DFT results

Within PBEsol, ZnVN₂ (R3̄m, rhombohedral) is found to have an average DOS within approximately ±0.2 eV of the Fermi level of 0.598 states/eV per atom, a mean Fermi speed of 2.848 10⁵ m/s, a polycrystalline shear modulus in the Voigt-Reuss-Hill approximation of 84.82 GPa, a Hill Young's modulus EH of 228.7 GPa, a C11 of 444.8 GPa and a C12 of 149.5 GPa.
Within PET-OMat-S (machine-learned potential), Cd₂MnS₃ (P6₃mc, hexagonal) (remark: not the ground state) is found to have a polycrystalline shear modulus in the Voigt-Reuss-Hill approximation of 16.01 GPa, a Hill Young's modulus EH of 43.74 GPa, a C11 of 76.39 GPa, a C12 of 46.14 GPa, a C13 of 39.37 GPa and a C33 of 88.23 GPa.
Within r2SCAN, ZnCd₃Te₄ (Amm2, orthorhombic) is found to have a calculated density of 5.374 g cm⁻³, an average nearest-neighbor distance of 2.746 angstrom, a lattice parameter a of 4.575 angstrom, a cell length b of 11.24 angstrom, a lattice parameter c of 10.97 angstrom and a mean separation ⟨d⟩ between zinc and its 4 closest neighbors of 2.694 angstrom.
Within PBEsol+D3(BJ), AcScTeO₆ (P312, trigonal) (-2% axial strain in the [0001] direction) is found to have a lowest zone-center optical phonon frequency (negative if imaginary) of 70.64 cm-1.
CsIrTe₂ (R3̄m, rhombohedral) was studied in r2SCAN, where its effective mass of electrons equals 0.26 m0.
Within PET-OMAD-S (machine-learned potential), Cu₆MgAl (P6̄m2, hexagonal) is found to have a mean atomic volume of 12.4 Å3/atom.
Within PET-MAD-S 1.6 (machine-learned potential), TiNbZn2 (P4/mmm) (-2% uniaxial strain along [100]) is found to have a mean atomic volume of 15.3 Å3/atom.
Within HSE06, Cu₂GeTe₃ (Imm2, orthorhombic) (-2.25% strain along the [001] axis, no transverse cell relaxation) is found to have an average DOS within approximately ±0.2 eV of the Fermi level of 0.064 states/eV per atom.
Pb₂Ge₂STe₃ (R3m, rhombohedral) was studied in PBEsol (remark: doubtful), where its directional harmonic mean hole mass ⟨1/mh*⟩⁻¹ equals 0.103 m0.
Within PBEsol, spinel ZnGa₂O₄ (Fd3̄m, cubic) is found to have a lowest zone-center optical phonon frequency (negative if imaginary) of 127.4 cm-1, an average electronic part of the relative permittivity of 4.249, a zero-frequency electronic refractive index (directional average) of 2.061 and a refractive index difference ne − no of 0.000. As measured, it has an electronic permittivity of 3.78 (single crystal, infrared ellipsometry) and a refractive index of 1.948 (spinel, single crystal, at 600 nm, ellipsometry).
YNiRh (P6̄m2, hexagonal) (using the YNiCu cell parameters) was studied in HSE06, where its calculated bandgap energy equals 0.00 eV.
Within LDA, Hf₄AlC₂As (P6̄m2, hexagonal) is found to have a ΔEf of -0.90 eV/atom.